tetragonal zirconia, -2.4% strain applied along the [001] axis
functional: MACE-MPA-0 (machine-learned potential)
cell volume per atom: 11.6 Å3/atom
observed: unstrained ZrO2 (P42/nmc): volume 11.13 Å³/atom (diffraction)

hunchunite (Au$_{2}$Pb), (001)-plane biaxial strain: +1.6%
functional: PBEsol
lowest zone-center optical phonon frequency (negative if imaginary): -27.03 cm-1

orthorhombic TaWMo$_{2}$As$_{4}$ (Pmm2, #25), using the TaWMo$_{2}$P$_{4}$ cell parameters
functional: r²SCAN
mean NN distance: 2.468 Å
mean distance between the arsenic site and the 6 closest atoms: 2.475 Å

rhombohedral ScBN$_{2}$ (R3m, #160)
functional: vdW-DF-C09
calculated lowest direct band-gap energy E$_{dir}$: 2.588 eV

Al2SeS, sheet, +1% biaxial strain in its plane
functional: LDA
E(ε) − E(0): 1.813 meV per atom
average in-plane stress σ$_{2D}$ (+ tensile, − compressive): 1.020 N/m

trigonal InAl$_{2}$P$_{2}$Sb (P3m1, #156)
functional: r2SCAN+D3(BJ)-ATM
elastic stiffness c13: 37.53 GPa
elastic stiffness c33: 141.7 GPa
elastic stiffness c44: 31.80 GPa
Poisson's ratio (Hill): 0.275
empirically estimated Vickers hardness: 5.651 GPa
isotropic aggregate V$_{P}$: 5.526 km/s

cubic scandium monogermanide (Fm$\bar{3}$m, #225)
functional: PBE
cell volume per atom: 21.2 Å3/atom

cubic platinum diselenide (Pa$\bar{3}$, #205)
functional: SCAN
electronic density of states near the Fermi level (within about 0.4 eV): 0.576 states/eV per atom

tetragonal SrFeCO$_{2}$ (P4/mmm, #123), -0.75% strain applied along the [001] axis
functional: PBEsol
magnetization M: 0.35 μ_B/atom

PbSi3C2Ge2 (Amm2)
functional: PBEsol
cell volume per atom: 17.0 Å3/atom

cubic calcium sulfate (F$\bar{4}$3m, #216), P = 3 GPa
functional: SCAN
cell volume per atom: 24.0 Å3/atom
observed: CaSO4 (Cmcm) at ambient pressure: volume 12.72 Å³/atom (diffraction)

trigonal NbWSSe$_{3}$ (P3m1, #156), (0001)-plane biaxial strain: +2%
functional: PBE+D3(BJ)
cell volume per atom: 20.5 Å3/atom